Q: What does DFT (PBEsol) give for Al<sub>5</sub>Cu<sub>4</sub>Rh (101) in P4/m (t<sub>film</sub> = 10.9 Å)?
A: The theoretical energy gap is 0.00 eV.

Task: estimate the DFT (PBEsol) result for orthorhombic perovskite neodymium scandate.
Answer: theoretical energy gap 0.37 eV
As measured, NdScO3 (Pnma) has a band gap of 5.52 eV (film, ellipsometry).

Q: What does DFT-LDA give for Zr2TaTe6 in C2/m?
A: The theoretical energy gap is 0.00 eV.

Task: estimate the HSE06 hybrid DFT result for AlNi<sub>2</sub>Pt<sub>3</sub> (010) in Cmmm (t<sub>film</sub> = 11.6 Å).
Answer: theoretical energy gap 0.00 eV

Task: estimate the HSE12s result for Lu<sub>2</sub>Pd<sub>6</sub>Sc<sub>3</sub>Y in Immm.
Answer: theoretical energy gap 0.00 eV

Q: What does vdW-DF-cx give for the (101) surface of rutile SnO2 in P42/mnm (13.3 Å film)?
A: The theoretical energy gap is 0.78 eV.
Experimentally, bulk SnO2 (rutile, P42/mnm) has a band gap of 3.5 eV.

Q: What does r2SCAN meta-GGA give for Ag<sub>2</sub>CuInSe<sub>4</sub> (100) in I-42m (t<sub>film</sub> = 14.2 Å)?
A: The theoretical energy gap is 0.00 eV.

Q: What does DFT (PBEsol) give for a (100)-oriented film of Co<sub>3</sub>FeSc<sub>4</sub> (thickness ≈ 9 Å, indexed as {110} in the underlying cubic cell)?
A: The theoretical energy gap is 0.00 eV.

Q: What does HISS+SOC give for GaMgNbOs (110) in F-43m (t<sub>film</sub> = 11.0 Å)?
A: The theoretical energy gap is 0.00 eV.

Task: estimate the PBEsol+DMFT result for Co<sub>2</sub>Ni<sub>2</sub>Ru<sub>3</sub> (0001) in R-3m (t<sub>film</sub> = 14.3 Å).
Answer: theoretical energy gap 0.00 eV

Q: What does GAM give for AuInSSe in Cm?
A: The theoretical energy gap is 0.00 eV.

Task: estimate the HSE06 hybrid DFT result for the (100) surface plane of PbS<sub>2</sub> (lead(IV) sulfide) in Pnnm (t<sub>film</sub> = 10.8 Å).
Answer: theoretical energy gap 1.21 eV

Q: What does r2SCAN meta-GGA give for filled beta-Mn-type Mo<sub>3</sub>NPd<sub>2</sub> (001) (t<sub>film</sub> = 8.5 Å)?
A: The theoretical energy gap is 0.00 eV.

Q: What does DFT (PBEsol) give for the (010) surface plane of AgInTe<sub>2</sub> (silver indium telluride) in Pna2<sub>1</sub> (t<sub>film</sub> = 9.1 Å)?
A: The theoretical energy gap is 1.17 eV.
Experimentally, bulk AgInTe2 (I-42d) has a band gap of 1.0 eV (approximate).

Task: estimate the HSE06 hybrid DFT result for Cu<sub>2</sub>MgY<sub>2</sub> in P4/mbm.
Answer: theoretical energy gap 0.00 eV

Q: What does HSEsol+SOC give for TaNbMo2 in P4/mmm?
A: The theoretical energy gap is 0.00 eV.